First-principles data

Crystal & Symmetry & System & measured & Functional & V/N [Å³/atom] \\
\hline
monoclinic Ba$_{2}$Bi$_{2}$O$_{2}$Se$_{3}$ & C2/m & ε_[010] = +0.75%, uniaxial & unstrained Ba2Bi2O2Se3 (P21/c): volume 26.45 Å³/atom (295 K, diffraction) & PET-MAD-S 1.6 (machine-learned potential) & 27.0 \\
CSi7 & Pm & -1.5% uniaxial strain along [100] & - & Tersoff (force field) & 16.8 \\
TiMoN2 & C2/m & - & - & PBEsol & 9.6 \\
CsRbGe2Cl6 & Pm & - & - & PBE & 36.0 \\
monoclinic ordered Cd$_{0.5}$Hg$_{0.5}$Se & C2 & - & - & PBE & 27.0 \\
In3AlO6 & R3 & +1.6% biaxial strain in the (0001) plane & - & PBEsol & 11.8 \\
tetragonal lead zirconate & I4/m & - & PbZrO3 (Pbam): volume 14.27 Å³/atom (100 K, diffraction) & r2SCAN+rVV10 & 16.8 \\
orthorhombic Pb$_{6}$W$_{2}$O$_{10}$Br$_{3}$Cl & Amm2 & ε_[001] = -1%, uniaxial & - & PET-OMat-S (machine-learned potential) & 20.0 \\
hexagonal AlV & P$\bar{6}$m2 & (0001) biaxial strain, ε = +1.5% & - & MACE-MPA-0 (machine-learned potential) & 15.0 \\
monoclinic Sn$_{7}$S$_{2}$Se$_{5}$ & C2/m & - & - & PBE & 27.7 \\
NaPF4 & R-3m & - & - & LDA & 11.2 \\
monoclinic PdNi$_{3}$Ge$_{2}$Si$_{2}$ & Pm & (100) biaxial strain, ε = +0.8% & - & LDA & 13.1 \\